compound & space group & functional & remark & result & observed \\
\hline
InZnPtTi & #216 & HSE06 & - & C$_{44}$ 61.19 GPa; polycrystalline Poisson's ratio ν (Hill average) 0.406 & - \\
Au3Ag3Al2 & P-62m & EAM (force field) & - & C$_{44}$ 24.82 GPa; polycrystalline Poisson's ratio ν (Hill average) 0.432; polycrystalline longitudinal sound velocity 3.181 km/s; transverse sound velocity v$_{t}$ of the polycrystalline aggregate 1.103 km/s; elastic Debye temperature θ$_{D}$ 143.9 K & - \\
ScZrIr2 & P4/mmm & MACE-MPA-0 (machine-learned potential) & doubtful: it relaxed to a cell whose proportions differ from the given one's by over 8% & C$_{44}$ 68.32 GPa; polycrystalline Poisson's ratio ν (Hill average) 0.397; polycrystalline longitudinal sound velocity 4.092 km/s; transverse sound velocity v$_{t}$ of the polycrystalline aggregate 1.689 km/s; elastic Debye temperature θ$_{D}$ 219.0 K & - \\
V$_{3}$HfB$_{8}$ & #191 & PET-OMat-S (machine-learned potential) & - & C$_{44}$ 220.1 GPa; polycrystalline Poisson's ratio ν (Hill average) 0.159; polycrystalline longitudinal sound velocity 9.068 km/s; transverse sound velocity v$_{t}$ of the polycrystalline aggregate 5.775 km/s; elastic Debye temperature θ$_{D}$ 930.5 K & - \\
VLiN$_{2}$ & #122 & PET-MAD-S 1.6 (machine-learned potential) & - & C$_{44}$ 57.39 GPa; polycrystalline Poisson's ratio ν (Hill average) 0.285; polycrystalline longitudinal sound velocity 6.899 km/s; transverse sound velocity v$_{t}$ of the polycrystalline aggregate 3.784 km/s; elastic Debye temperature θ$_{D}$ 559.9 K & - \\
AgSrAs & #194 & r²SCAN & - & C$_{44}$ 29.55 GPa; polycrystalline Poisson's ratio ν (Hill average) 0.238; polycrystalline longitudinal sound velocity 4.126 km/s; transverse sound velocity v$_{t}$ of the polycrystalline aggregate 2.418 km/s; elastic Debye temperature θ$_{D}$ 273.2 K & Debye temperature = 220 K (single crystal, calorimetric, low-temperature Cp/T fit with T^3 and T^5 terms) \\
CuNiTi$_{4}$ & #123 & EAM (force field) & doubtful: it relaxed to a cell whose proportions differ from the given one's by over 8% & C$_{44}$ 79.01 GPa; polycrystalline Poisson's ratio ν (Hill average) 0.353; polycrystalline longitudinal sound velocity 5.414 km/s; transverse sound velocity v$_{t}$ of the polycrystalline aggregate 2.578 km/s; elastic Debye temperature θ$_{D}$ 346.0 K & - \\
Zn$_{3}$PtBa & #107 & PET-OMAD-S (machine-learned potential) & - & C$_{44}$ 28.44 GPa; polycrystalline Poisson's ratio ν (Hill average) 0.354; polycrystalline longitudinal sound velocity 3.220 km/s; transverse sound velocity v$_{t}$ of the polycrystalline aggregate 1.532 km/s; elastic Debye temperature θ$_{D}$ 186.8 K & - \\
PbZrCa$_{2}$O$_{6}$ & #146 & PBEsol & - & C$_{44}$ 63.05 GPa; polycrystalline Poisson's ratio ν (Hill average) 0.303; polycrystalline longitudinal sound velocity 6.130 km/s; transverse sound velocity v$_{t}$ of the polycrystalline aggregate 3.259 km/s; elastic Debye temperature θ$_{D}$ 454.7 K & - \\
Al$_{2}$RuTi & #216 & PBEsol & - & C$_{44}$ 119.5 GPa; polycrystalline Poisson's ratio ν (Hill average) 0.355 & - \\
LiScSn2O6 & R3 & rigid-ion Morse (force field) & - & C$_{44}$ 95.67 GPa; polycrystalline Poisson's ratio ν (Hill average) 0.260; polycrystalline longitudinal sound velocity 7.175 km/s; transverse sound velocity v$_{t}$ of the polycrystalline aggregate 4.087 km/s; elastic Debye temperature θ$_{D}$ 598.8 K & - \\
CuAu-ordered CuInS2 & P-4m2 & PBEsol & - & C$_{44}$ 35.59 GPa; polycrystalline Poisson's ratio ν (Hill average) 0.345; polycrystalline longitudinal sound velocity 4.801 km/s; transverse sound velocity v$_{t}$ of the polycrystalline aggregate 2.333 km/s; elastic Debye temperature θ$_{D}$ 283.9 K & CuInS2 (I-42d): Debye temperature = 264 K (bulk) \\
In$_{2}$CuSbSe$_{2}$ & #119 & PBEsol & - & C$_{44}$ 25.94 GPa; polycrystalline Poisson's ratio ν (Hill average) 0.337; polycrystalline longitudinal sound velocity 3.718 km/s; transverse sound velocity v$_{t}$ of the polycrystalline aggregate 1.844 km/s; elastic Debye temperature θ$_{D}$ 204.4 K & - \\
Zn$_{2}$GeSiN$_{4}$ & #82 & PET-MAD-S 1.6 (machine-learned potential) & - & C$_{44}$ 163.4 GPa; polycrystalline Poisson's ratio ν (Hill average) 0.257; polycrystalline longitudinal sound velocity 7.826 km/s; transverse sound velocity v$_{t}$ of the polycrystalline aggregate 4.474 km/s; elastic Debye temperature θ$_{D}$ 670.5 K & - \\
CdAg$_{2}$GeSe$_{4}$ & #82 & PBEsol & - & C$_{44}$ 19.77 GPa; highest Γ-point phonon frequency of the simulation cell 250.8 cm⁻¹; polycrystalline Poisson's ratio ν (Hill average) 0.380; polycrystalline longitudinal sound velocity 3.614 km/s; transverse sound velocity v$_{t}$ of the polycrystalline aggregate 1.593 km/s; elastic Debye temperature θ$_{D}$ 181.4 K & - \\
WAg2Cu & P4/mmm & PBEsol & - & C$_{44}$ 84.28 GPa; Drude plasma energy ħω_p along the c axis 4.341 eV; product of resistivity and electron mean free path, averaged over directions 9.519 10⁻¹⁶ Ω m²; in-plane ρ$_{0}$ × λ (⊥ c) 8.004 10⁻¹⁶ Ω m²; ρ$_{0}$ × λ (∥ c) 15.31 10⁻¹⁶ Ω m²; polycrystalline Poisson's ratio ν (Hill average) 0.359 & - \\
ZrLaSbO$_{6}$ & #149 & MACE-MPA-0 (machine-learned potential) & - & C$_{44}$ 48.79 GPa; polycrystalline Poisson's ratio ν (Hill average) 0.313; polycrystalline longitudinal sound velocity 5.833 km/s; transverse sound velocity v$_{t}$ of the polycrystalline aggregate 3.043 km/s; elastic Debye temperature θ$_{D}$ 411.8 K & - \\
Ca2AgIn & P4/mmm & PET-OMat-S (machine-learned potential) & - & C$_{44}$ 26.34 GPa; polycrystalline Poisson's ratio ν (Hill average) 0.294; polycrystalline longitudinal sound velocity 3.518 km/s; transverse sound velocity v$_{t}$ of the polycrystalline aggregate 1.901 km/s; elastic Debye temperature θ$_{D}$ 209.9 K & - \\
Ta$_{2}$TiSi$_{2}$ & #127 & PET-MAD-S 1.6 (machine-learned potential) & - & C$_{44}$ 127.9 GPa; polycrystalline Poisson's ratio ν (Hill average) 0.199; polycrystalline longitudinal sound velocity 5.791 km/s; transverse sound velocity v$_{t}$ of the polycrystalline aggregate 3.551 km/s; elastic Debye temperature θ$_{D}$ 470.1 K & - \\
Li$_{6}$NI$_{3}$ & #164 & MACE-MPA-0 (machine-learned potential) & - & C$_{44}$ 19.32 GPa; polycrystalline Poisson's ratio ν (Hill average) 0.238; polycrystalline longitudinal sound velocity 3.747 km/s; transverse sound velocity v$_{t}$ of the polycrystalline aggregate 2.197 km/s; elastic Debye temperature θ$_{D}$ 265.5 K & - \\
AlGa$_{2}$InSb$_{4}$ & #82 & PET-OMAD-S (machine-learned potential) & - & C$_{44}$ 33.05 GPa; polycrystalline Poisson's ratio ν (Hill average) 0.276; Vickers hardness (empirical model) 3.758 GPa; polycrystalline longitudinal sound velocity 3.894 km/s; transverse sound velocity v$_{t}$ of the polycrystalline aggregate 2.167 km/s; elastic Debye temperature θ$_{D}$ 231.0 K & - \\
Al$_{4}$Ru$_{5}$Nb & #123 & PET-MAD-S 1.6 (machine-learned potential) & - & C$_{44}$ 102.3 GPa; polycrystalline Poisson's ratio ν (Hill average) 0.273; polycrystalline longitudinal sound velocity 6.412 km/s; transverse sound velocity v$_{t}$ of the polycrystalline aggregate 3.584 km/s; elastic Debye temperature θ$_{D}$ 494.4 K & - \\
In4NAs2Bi & I-4 & LDA & - & C$_{44}$ 30.31 GPa; polycrystalline Poisson's ratio ν (Hill average) 0.335; polycrystalline longitudinal sound velocity 3.795 km/s; transverse sound velocity v$_{t}$ of the polycrystalline aggregate 1.891 km/s; elastic Debye temperature θ$_{D}$ 214.0 K & - \\
HfSH2 & R3m & r²SCAN & - & C$_{44}$ 68.99 GPa; polycrystalline Poisson's ratio ν (Hill average) 0.228; polycrystalline longitudinal sound velocity 5.521 km/s; transverse sound velocity v$_{t}$ of the polycrystalline aggregate 3.276 km/s; elastic Debye temperature θ$_{D}$ 487.5 K & - \\
ScTlFr$_{2}$Cl$_{6}$ & #225 & PBEsol+SOC & - & C$_{44}$ 3.41 GPa; polycrystalline Poisson's ratio ν (Hill average) 0.344 & - \\
BeKSb & #187 & PET-MAD-S 1.6+D3(BJ) (machine-learned potential) & - & C$_{44}$ 16.35 GPa; polycrystalline Poisson's ratio ν (Hill average) 0.197; polycrystalline longitudinal sound velocity 4.443 km/s; transverse sound velocity v$_{t}$ of the polycrystalline aggregate 2.730 km/s; elastic Debye temperature θ$_{D}$ 298.6 K & - \\
Zn$_{2}$CaSi & #166 & PET-MAD-S 1.6 (machine-learned potential) & - & C$_{44}$ 31.53 GPa; polycrystalline Poisson's ratio ν (Hill average) 0.231; polycrystalline longitudinal sound velocity 4.837 km/s; transverse sound velocity v$_{t}$ of the polycrystalline aggregate 2.860 km/s; elastic Debye temperature θ$_{D}$ 348.6 K & - \\
Hg2Cd4S3Se3 & P3m1 & Stillinger-Weber (force field) & - & C$_{44}$ 27.40 GPa; polycrystalline Poisson's ratio ν (Hill average) 0.280; polycrystalline longitudinal sound velocity 3.988 km/s; transverse sound velocity v$_{t}$ of the polycrystalline aggregate 2.206 km/s; elastic Debye temperature θ$_{D}$ 246.0 K & - \\
YKSSe & #160 & MACE-MPA-0 (machine-learned potential) & - & C$_{44}$ 20.98 GPa; polycrystalline Poisson's ratio ν (Hill average) 0.232; polycrystalline longitudinal sound velocity 4.386 km/s; transverse sound velocity v$_{t}$ of the polycrystalline aggregate 2.593 km/s; elastic Debye temperature θ$_{D}$ 281.8 K & - \\
MoSi$_{2}$C$_{3}$ & #186 & MACE-MPA-0 (machine-learned potential) & - & C$_{44}$ 88.02 GPa; polycrystalline Poisson's ratio ν (Hill average) 0.257; polycrystalline longitudinal sound velocity 8.284 km/s; transverse sound velocity v$_{t}$ of the polycrystalline aggregate 4.741 km/s; elastic Debye temperature θ$_{D}$ 700.8 K & - \\
Lu2BiTe & R-3m & SevenNet-l3i5 (machine-learned potential) & - & C$_{44}$ 37.41 GPa; polycrystalline Poisson's ratio ν (Hill average) 0.318; polycrystalline longitudinal sound velocity 2.757 km/s; transverse sound velocity v$_{t}$ of the polycrystalline aggregate 1.426 km/s; elastic Debye temperature θ$_{D}$ 154.0 K & - \\
ScLi$_{2}$RbSb$_{2}$ & #164 & MACE-MPA-0 (machine-learned potential) & - & C$_{44}$ 15.10 GPa; polycrystalline Poisson's ratio ν (Hill average) 0.193; polycrystalline longitudinal sound velocity 3.589 km/s; transverse sound velocity v$_{t}$ of the polycrystalline aggregate 2.213 km/s; elastic Debye temperature θ$_{D}$ 241.0 K & - \\